Simulation summary

The (010) surface plane of orthorhombic Al2GaP2As (Imm2) (5.9 Å thick layer) was studied in HSE06@PBE, where its calculated direct band gap equals 1.288 eV. The (11-20) surface plane of rhombohedral NaLuSe2 (R-3m) (6.0 Å thick layer) was studied in r²SCAN+SOC, where its calculated direct band gap equals 1.857 eV. The (11-20) surface plane of hexagonal lead telluride (P63/mmc) (11.2 Å thick layer) was studied in HISS, where its calculated direct band gap equals 0.363 eV. Experiment gives bulk PbTe (rocksalt, Fm-3m) a smallest direct gap of 0.32 eV (300 K). K2PdS2 (Cmc21) was studied in hybrid DFT (HSE06), where its calculated direct band gap equals 2.735 eV. The (010) surface plane of triclinic InSb2Se (P-1) (7.0 Å thick layer) was studied in sX-LDA, where its calculated direct band gap equals 1.236 eV. Within MGGAC, a 2D form of monoclinic HfZr2TiS8 (Pm) (2-layer slab) is found to have a calculated direct band gap of 1.226 eV. Within hybrid DFT (HSE06), the (010) surface plane of monoclinic ScInZnSe3 (P21/m) (5.8 Å thick layer) is found to have a calculated direct band gap of 2.010 eV. The (100) surface plane of monoclinic CdC4N2H4Cl2 (C2/m) (5.8 Å thick layer) was studied in hybrid DFT (HSE06), where its calculated direct band gap equals 3.780 eV. triclinic LiC2HO2 (P-1) was studied in DFT (r2SCAN), where its calculated direct band gap equals 3.726 eV. The (010) surface plane of monoclinic Ba3Sc2Bi4 (C2/m) (9.9 Å thick layer) was studied in HSEsol (remark: doubtful: the k-mesh, or the interpolation on it, may be too coarse), where its calculated direct band gap equals 0.885 eV. Within HSE03, the (100) surface of Cd5Se4Te (I-4) (14.6 Å film) is found to have a calculated direct band gap of 1.393 eV. Experiment gives CdSe0.8Te0.2 (alloy, P63mc) a band gap of 1.56 eV (film, optical absorption). Within HISS, the (010) surface plane of monoclinic MgCu2SiSe3Te (Cm) (12.2 Å thick layer) is found to have a calculated direct band gap of 2.914 eV. Within SG4, monoclinic ScBiSb2Se6 (Cm) is found to have a calculated direct band gap of 0.807 eV. Within hybrid DFT (HSE06), the (010) surface plane of monoclinic Cs2SrZn2Se4 (C2/m) (8.4 Å thick layer) is found to have a calculated direct band gap of 2.234 eV. The (010) surface plane of orthorhombic SrMgH4 (Cmc21) (13.3 Å thick layer) was studied in sX-LDA, where its calculated direct band gap equals 3.574 eV. The (010) surface plane of monoclinic Cu2CdGeSSe3 (Cm) (16.0 Å thick layer) was studied in HSEsol, where its calculated direct band gap equals 1.457 eV. A slab cut parallel to the (11-20) plane of ScInS2 (≈7-Å-thick layer with the outermost S substituted by Se, indices in the ordered crystal's lattice basis) was studied in HSEsol, where its calculated direct band gap equals 1.841 eV. Within HSE03, rhombohedral Al5P2Sb3 (R3m) is found to have a calculated direct band gap of 0.846 eV. Within hybrid DFT (HSE06), Na2CdGeO4 (I-4) is found to have a calculated direct band gap of 3.973 eV and a mh* (harmonic average over directions) of 2.858 m_e. The (010) surface plane of monoclinic SnZnGe2O6 (C2/c) (10.2 Å thick layer) was studied in DFT (r2SCAN), where its calculated direct band gap equals 2.562 eV. Within DFT-LDA, the (10-10) surface of Ca2Pd (P-62m) (6.8 Å film) (remark: doubtful: the gap is so narrow that the bands may be crossed or inverted) is found to have a calculated direct band gap of 0.150 eV. Within HISS, the (010) surface plane of orthorhombic strontium zirconium selenide (Pnma) (3.9 Å thick layer) is found to have a calculated direct band gap of 2.848 eV. Within HSE03, the (010) surface plane of monoclinic Li2PbGeS3Se (Cm) (9.2 Å thick layer) is found to have a calculated direct band gap of 2.817 eV. Within DFT (r2SCAN), LiSn3BiTe5 (R3m) is found to have a calculated direct band gap of 0.474 eV.